First-principles data

HSE06 predicts that SrFeCoP2 (strontium iron cobalt phosphide) (I-4m2, No. 119) has a calculated band gap of 0.0 eV.

r2SCAN predicts that RbInO2 (rubidium indium oxide) (R3m, No. 160) has a lowest optical phonon at the zone centre (negative if imaginary) of 75.98 cm⁻¹, a mean lattice thermal conductivity at 300 K of 9.139 W/(m K), a lattice thermal conductivity across the c axis at 300 K of 10.94 W/(m K), a lattice thermal conductivity along the c axis at 300 K of 5.531 W/(m K) and a mean lattice thermal conductivity at 300 K with a single isotope of each element of 9.219 W/(m K).

TM predicts that Nb2VAu9 (P-3m1) (remark: doubtful: it includes the strain energy of another functional's geometry) has an energy of formation of 0.2 eV/atom.

r²SCAN+D3(BJ) gives ZrSn2S3Se3 (P3m1) (+1.5% uniaxial strain along [11-20], other dimensions held) an energy relative to the unstrained cell of 2.071 meV/atom and a uniaxial stress, positive in tension of 1.778 GPa.

r2SCAN predicts that Ge3SSe2 (C2/c, No. 15) has an energy of formation of -0.1 eV/atom.

HSE06 predicts that La4Se3O4 (Amm2) has an energy of formation of -3.0 eV/atom.

HSE06 predicts that Sc2InS (R3m) has a lowest optical phonon at the zone centre (negative if imaginary) of 87.16 cm⁻¹.

PBEsol predicts that bismuth orthoniobate (BiNbO4) (C2/c, No. 15) has an energy of formation of -2.2 eV/atom.

LDA predicts that PdCuO2 (R-3m) has an energy of formation of -0.7 eV/atom.

MACE-MPA-0 (machine-learned potential) gives lutetium orthotantalate (LuTaO4) (P2/c, No. 13) a lowest optical phonon at the zone centre (negative if imaginary) of 86.34 cm⁻¹.

In the lab, ZnTe (P63mc) shows a band gap of 2.3 eV (nanostructure, micro-photoluminescence of single nanowires at room temperature). GW (G₀W₀@r²SCAN) predicts that wurtzite zinc telluride (P6_3mc, No. 186) (+2.25% shear strain between [0001] and [1-100]) has a calculated smallest direct gap of 2.501 eV.

PET-OMat-S+D3(BJ) (machine-learned potential) gives CsNaLa2O4 (cesium sodium lanthanum oxide) (P-6m2, No. 187) a lowest optical phonon at the zone centre (negative if imaginary) of 20.64 cm⁻¹.

vdW-DF predicts that intermetallic BaMg2AgZn (I4mm, No. 107) has an energy of formation of -0.3 eV/atom.

WC predicts that Li2MgH4 (lithium magnesium hydride) (I4/mmm, No. 139) has a calculated smallest direct gap of 3.921 eV.

PET-OMat-S (machine-learned potential) gives intermetallic Mg4CuGa (I422, No. 97) a bulk modulus of 53 GPa.

MACE-MPA-0 (machine-learned potential) gives Hf3SnH (Pm-3m) (remark: without LO-TO splitting) a top optical phonon of 877 cm-1.